DFT results

Compound	Space group	Case	Method	Volume per atom [Å3/atom]	lab value
rocksalt PbTe	Fm-3m	-	DFT (LDA)	32.5	volume 29.18 Å³/atom (diffraction)
HfWSbP	Imm2	(001) in-plane biaxial strain of -1.2%	DFT-PBE	18.7	-
NaLiO8Cl2	Amm2	-2.4% biaxial strain in the (100) plane	DFT-PBE	13.2	-
LiRuN	P63mc	(0001) in-plane biaxial strain of +2.4%	TPSS	13.0	-
Ga2PN	P-4m2	-	DFT-PBEsol	15.4	-
HgCd3S3Se	P3m1	-	DFT-PBE	27.2	-
CdSiN2	R3m	-	DFT-PBE	12.5	-
ordered Sc0.5In0.5N	C2/m	-	SevenNet-0 (machine-learned potential)	12.3	-
MgSi2	P-3m1	-	DFT-PBEsol	19.0	-
MgSnN2	R3m	-	MACE-MPA-0 (machine-learned potential)	14.6	-
Pb3Ge2Se5	R-3m	-	DFT-PBEsol	25.5	-
Mg5ZnO6	C2/m	(001) in-plane biaxial strain of +1%	rigid-ion Morse (force field)	9.6	-
ordered In0.875Ga0.125As	Pm	(001) in-plane biaxial strain of -1.5%	MACE-MPA-0 (machine-learned potential)	28.4	-
ordered W0.5Mo0.5	Ama2	(010) in-plane biaxial strain of +3.6%	PET-OMAD-S (machine-learned potential)	16.3	-
InGaAlSb3	P3m1	-	LAK	32.9	-
Sn3Si3C2Ge4	Pmm2	(100) in-plane biaxial strain of +2%	DFT-PBEsol	20.3	-